{"formula": "orthorhombic CaCl2", "sg": "Pnnm", "experiment": "static permittivity = 10.5 (deformed rutile)", "xc": "DFT (PBEsol)", "static dielectric constant": 7.2}
{"formula": "KSe", "sg": "P-62m", "case": "on the lattice of KTe", "xc": "DFT (PBEsol)", "remark": "doubtful", "static dielectric constant": 10.0}
{"formula": "α-TeO₂", "case": "-1.6% biaxial strain parallel to (001)", "experiment": "unstrained TeO2 (paratellurite, P41212): static permittivity = 23.44 (single crystal, 300 K)", "xc": "DFT (PBE)", "static dielectric constant": 23.6}
{"formula": "2H-CuAlO2", "sg": "P63/mmc", "case": "-1.2% biaxial strain in the (0001) plane", "experiment": "unstrained CuAlO2 (R-3m): static permittivity = 5.5 (single crystal, along c, polarized infrared reflectance)", "xc": "DFT (PBEsol)", "static dielectric constant": 9.6}
{"formula": "rutile-type CaBr₂", "case": "ε_[110] = -2%, uniaxial", "xc": "DFT (PBEsol)", "static dielectric constant": 7.7}
{"formula": "InGa₂P₃", "sg": "I4̄m2, #119", "case": "ε_[100] = -2.4%, uniaxial", "xc": "r2SCAN meta-GGA", "static dielectric constant": 11.8}
{"formula": "RuAsP", "sg": "Pmn2₁, #31", "xc": "DFT (PBE)", "remark": "doubtful", "static dielectric constant": 34.9}
{"formula": "ZnSe", "experiment": "static permittivity = 9.12 (sphalerite, single crystal, free (constant stress))", "xc": "DFT (PBE)", "remark": "doubtful", "static dielectric constant": 10.9}
{"formula": "α-Ga2O3", "sg": "R-3c", "case": "-2.4% biaxial strain in the (0001) plane", "experiment": "Ga2O3 (alpha, corundum, R-3c): static permittivity = 18.01 (film, along c, 300 K, infrared ellipsometry with LST relation)", "xc": "DFT (PBEsol)", "static dielectric constant": 13.7}
{"formula": "TiO₂-II", "experiment": "TiO2 (rutile, P42/mnm): static permittivity = 96", "xc": "DFT (PBEsol)", "static dielectric constant": 65.3}
{"formula": "AlBN2", "sg": "Cm", "xc": "DFT (PBEsol)", "static dielectric constant": 9.6}
{"formula": "HfO2", "sg": "P42/nmc", "experiment": "HfO2 (phase not stated): static permittivity = 24", "xc": "DFT (PBEsol)", "remark": "doubtful", "static dielectric constant": 61.5}
{"formula": "InGaAlP₃", "sg": "Imm2, #44", "case": "-2% biaxial strain parallel to (001)", "xc": "DFT (PBE)", "static dielectric constant": 12.5}
{"formula": "Cs2IBr", "sg": "R-3m", "xc": "DFT (PBE)", "static dielectric constant": 6.1}
{"formula": "wurtzite AlSb", "case": "ε_biax = -2.25% in the (101̄0) plane, all other strains zero", "experiment": "unstrained AlSb (zincblende, F-43m): static permittivity = 11", "xc": "DFT (PBEsol)", "remark": "doubtful", "static dielectric constant": 12.6}
{"formula": "MgPbSSe", "sg": "R3m, #160", "case": "ε_biax = -2.4% in the (112̄0) plane, all other strains zero", "xc": "DFT (PBE)", "remark": "doubtful", "static dielectric constant": 36.6}